{"compound": "Co1 N2", "space_group": "P-3m1", "method": "rev-vdW-DF2", "density [g/cc]": 5.696, "average nearest-neighbor distance ⟨d_NN⟩ [Å]": 1.886, "unit-cell parameter a [Å]": 2.748, "lattice constant c [Å]": 3.875, "avg. NN distance at the N site (3 neighbors) [Å]": 1.886}
{"compound": "Ge1 Sn7", "space_group": "P-43m", "method": "GFN1-xTB (tight binding)", "remark": "without LO-TO splitting", "highest Γ-point phonon frequency [cm⁻¹]": 221}
{"compound": "Hf1 Mg1 Si1", "space_group": "P6_3/mmc", "method": "r2SCAN+rVV10", "remark": "doubtful: it includes the strain energy of another functional's geometry", "ΔE_f [eV/atom]": -0.18}
{"compound": "ZrSi2O6", "space_group": "C222", "system": "at 12 GPa", "method": "DFT-PBE", "remark": "doubtful", "mean atomic volume [Å³ per atom]": 14.2}
{"compound": "RuNi3Ge2Si2", "space_group": "Pm", "method": "WC", "near-Fermi-level density of states (DOS, window half-width ≈ 0.2 eV) [states/eV per atom]": 0.248}
{"compound": "double perovskite Cs2AgInBr6", "space_group": "Fm-3m", "system": "on the lattice of Cs2AgBiBr6", "method": "PET-OMat-S (machine-learned potential)", "C11 [GPa]": -14.74, "C12 [GPa]": 27.75, "C44 [GPa]": 6.90}
{"compound": "Al1 Lu1 O5 Ti1", "space_group": "Amm2", "system": "P = 6 GPa", "method": "PET-OMAD-S+D3(BJ) (machine-learned potential)", "mean atomic volume [Å³ per atom]": 11.4}
{"compound": "HfZrSe4", "system": "sheet, -1.2% uniaxial strain in its plane, at right angles to a shortest lattice vector", "method": "GLLB-SC", "directional harmonic mean hole mass ⟨1/m_h*⟩⁻¹ [mₑ]": 0.202}
{"compound": "Ag3 Al5", "space_group": "Amm2", "system": "+2.25% [001] uniaxial strain", "method": "PET-OMat-S (machine-learned potential)", "mean atomic volume [Å³ per atom]": 16.9}
{"compound": "Sr2TiSnO6", "space_group": "I4/m", "method": "DFT-PBEsol", "conduction-band effective mass [mₑ]": 0.62}
{"compound": "Bi1 Sb3 Se1 Te5", "space_group": "R3m", "system": "+0.75% [001] uniaxial strain", "method": "PET-MAD-S 1.6+D3(BJ) (machine-learned potential)", "mean atomic volume [Å³ per atom]": 32.5}
{"compound": "Ni1 Ti2", "space_group": "Fm-3m", "method": "DFT-PBEsol", "remark": "without LO-TO splitting", "highest Γ-point phonon frequency [cm⁻¹]": 260}
{"compound": "C1 N1 Zr2", "space_group": "P4/mmm", "method": "DFT-PBEsol", "mean atomic volume [Å³ per atom]": 12.3}
{"compound": "Ti2Nb2Co5Ni", "space_group": "P4/mmm", "system": "+1.5% uniaxial strain along [110]", "method": "DFT-PBE", "magnetization M [Bohr magnetons per atom]": 0.40}
{"compound": "Ge1 Si1", "space_group": "P-3m1", "system": "+2.4% (0001) biaxial strain, out-of-plane dimension fixed", "method": "GFN1-xTB (tight binding)", "energy difference ΔE with respect to the unstrained lattice [meV per atom]": 14.20, "avg. in-plane stress (+ = tension) [GPa]": 3.807}
{"compound": "delafossite CuScO2", "space_group": "R-3m", "method": "PET-MAD-S 1.6 (machine-learned potential)", "arithmetic mean of the Voigt and Reuss shear moduli [GPa]": 51.49, "modulus of elasticity (Hill average) [GPa]": 138.2, "C11 [GPa]": 215.0, "C12 [GPa]": 67.16, "C13 [GPa]": 102.5, "C33 [GPa]": 411.8}
{"compound": "Ti2N2O", "space_group": "Cmc21", "method": "PET-OMat-S (machine-learned potential)", "mean atomic volume [Å³ per atom]": 16.6}
{"compound": "WMoS3Se", "space_group": "Cm", "system": "+3% biaxial strain in the (100) plane, other dimensions held", "method": "PBE+D3(BJ)", "conduction-band effective mass [mₑ]": 0.51}
{"compound": "wurtzite MgTe", "system": "biaxially strained by +1% in the (0001) plane", "method": "DFT-PBE", "static k value": 8.1, "lab value": "unstrained MgTe (β, wurtzite, P63mc): static permittivity = 6.1"}
{"compound": "FePtPdNi", "space_group": "Pmmm", "system": "-1.5% biaxial strain in the (010) plane", "method": "DFT (LDA)", "magnetization M [Bohr magnetons per atom]": 1.13}
{"compound": "Mg4 N4 Zr1", "space_group": "P-43m", "system": "+1.5% (001) biaxial strain, out-of-plane dimension fixed", "method": "optB88-vdW", "calculated electronic band gap [eV]": 2.17}
{"compound": "Ge1 N2 O1 Si1", "space_group": "Cc", "system": "biaxially strained by +1% in the (001) plane", "method": "HSE06@PBE", "calculated min. direct gap [eV]": 5.258}
{"compound": "Fe1 Ga2 Te4", "space_group": "P-42m", "system": "biaxially strained by +1% in the (001) plane", "method": "SevenNet-0 (machine-learned potential)", "remark": "not the ground state", "energy difference ΔE with respect to the unstrained lattice [meV per atom]": 0.580, "avg. in-plane stress (+ = tension) [GPa]": 0.335}
{"compound": "Mn1 Te1", "space_group": "P6_3/mmc", "method": "HSEsol", "remark": "not the ground state", "largest local magnetic moment (spin contribution) [μB]": 4.267, "lab value": "ordered moment = 4.62 μB (for Mn, at 2 K, by neutron diffraction, on a single crystal)"}
{"compound": "Ge1 O4 Zr1", "space_group": "I-4m2", "method": "DFT-PBE", "calculated min. direct gap [eV]": 3.132}
{"compound": "Mg1 O6 Sn5", "space_group": "P4mm", "method": "PBE+D3(BJ)", "ΔE_f [eV/atom]": -1.51}
{"compound": "Ga1 N3 Sc1 Y1", "space_group": "P3m1", "method": "DFT-PBE", "ΔE_f [eV/atom]": -1.13}
{"compound": "Se4 Ti1 W1", "system": "atomically thin sheet", "method": "DFT-PBE", "near-Fermi-level density of states (DOS, window half-width ≈ 0.2 eV) [states/eV per atom]": 0.494}
{"compound": "Cu2 Mg1 O4 Si1", "space_group": "P-3m1", "method": "DFT-PBE", "unit-cell parameter a [Å]": 2.950, "lattice constant c [Å]": 11.67, "density [g/cc]": 4.599, "average nearest-neighbor distance ⟨d_NN⟩ [Å]": 1.858, "smallest first-neighbour distance of silicon [Å]": 1.918, "longest Si bond length in the first coordination shell [Å]": 1.918}
{"compound": "CdSnBr6", "space_group": "R3", "method": "DFT (LDA)", "remark": "doubtful: it includes the strain energy of another functional's geometry", "ΔE_f [eV/atom]": -1.02}
{"compound": "Ag7 Li1", "space_group": "Fm-3m", "method": "DFT-PBE", "ν_VRH": 0.324, "polycrystalline longitudinal elastic wave velocity v_l [km s⁻¹]": 3.727, "isotropic aggregate V_S [km s⁻¹]": 1.901, "θ_D from elastic constants [K]": 244.2}
{"compound": "Ni1 Pt1", "space_group": "P-6m2", "method": "DFT-PBE", "near-Fermi-level density of states (DOS, window half-width ≈ 0.2 eV) [states/eV per atom]": 1.817, "DOS spin polarization near E_F [%]": -75.79, "largest local magnetic moment (spin contribution) [μB]": 0.844, "lab value": "Ni0.5Pt0.5 (alloy, Fm-3m): ordered moment = 0.28 μB (for Ni, magnetic diffuse neutron scattering)"}